Compound & Space group & System & Functional & Remark & Result & measured \\
\hline
Nb4GeC2Sb & P-6m2 & Ga substituting for Ge, 1 in 4 & DFT-HSE06 & - & substitution energy 0.12 eV & - \\
Rh$_{4}$PdAl$_{5}$(1 1 0) & P4/mmm & 6.3 Å film & DFT-PBEsol & - & density of states within about 0.2 eV of the Fermi level 0.534 states/eV per atom & - \\
Y$_{4}$Ir$_{2}$Pd & R-3m & - & rVV10 & - & density of states within about 0.2 eV of the Fermi level 0.510 states/eV per atom & - \\
La$_{2}$Au$_{3}$AgAl$_{4}$ & P-4m2 & neutral Ag-on-Au antisite defect (5-fold site), 30-atom cell & DFT-r2SCAN & - & mean outward shift of the defect site's first shell of neighbours 0.032 Å; largest shift of a host atom 0.032 Å & - \\
LaRh$_{3}$ & C2/m & Pt incorporated on the Rh sublattice (site 3 of 3), 1 in 27 & DFT-PBEsol & - & density of states within about 0.4 eV of the Fermi level 0.978 states/eV per atom & - \\
Sr$_{2}$Ni$_{3}$ & - & film, in (100) orientation,, about 8 Å thick, with Ba for the outermost Sr & DFT-r2SCAN & doubtful: the cell isn't fully relaxed & work function 2.16 eV & - \\
Ga$_{7}$AlP$_{6}$As$_{2}$ & Cmm2 & neutral P vacancy (site 3 of 3), 32-atom cell & DFT (LDA) & doubtful & net spin moment of the cell 0.000 μB; largest spin moment on one atom 0.000 μB & - \\
NaNiO$_{2}$ & Pmmn & - & r2SCAN+rVV10 & - & volume 9.6 Å³ per atom & NaNiO2 (C2/m): volume 9.98 Å³/atom (diffraction) \\
BaCuO6I & P312 & S substituting for O, 4.17% S & DFT-HSE06 & doubtful: the cell isn't fully relaxed & calculated widest gap near the Fermi level 1.961 eV; calculated gap between filled and empty levels 1.961 eV; net spin moment of the cell 8 μB; largest spin moment on one atom 1.088 μB & - \\
CsBiSTe & R3m & - & PET-OMat-S (machine-learned potential) & - & volume 36.5 Å³ per atom & - \\
MgIrCu2 & P4/mmm & neutral Ir vacancy, 32-atom cell & DFT-r2SCAN & - & density of states within about 0.4 eV of the Fermi level 0.450 states/eV per atom & - \\
Ba$_{2}$CaUO$_{6}$(0 1 0) & P2$_{1}$/c & 9.1 Å film & DFT-HSE06 & - & calculated smallest direct gap 3.398 eV & - \\
TaVO$_{5}$(1 0 0) & P4/n & 6.8 Å film & WC & - & electron affinity 5.13 eV & - \\
VCrGe$_{2}$O$_{8}$ & Imm2 & - & WC & doubtful: it includes the strain energy of another functional's geometry & energy of mixing from CrGeO4 and VGeO4 in the I41md structure -3.668 meV/atom & - \\
Ta$_{4}$WMo$_{5}$ & P4/mmm & - & optPBE-vdW & doubtful: it includes the strain energy of another functional's geometry & formation energy -0.17 eV per atom & - \\
Cd$_{2}$SnGeAs$_{4}$ & I-42m & - & HISS & - & calculated band gap 0.00 eV & - \\